PbSb2O6-type strontium metaantimonate by HSE06 => calculated least direct gap 5.14 eV, calculated band gap with spin-orbit coupling 4.92 eV, density 5.43 g/cm³, energy above competing phases -127 meV/atom; vs experimental value: band gap 5.0 eV (powder, optical)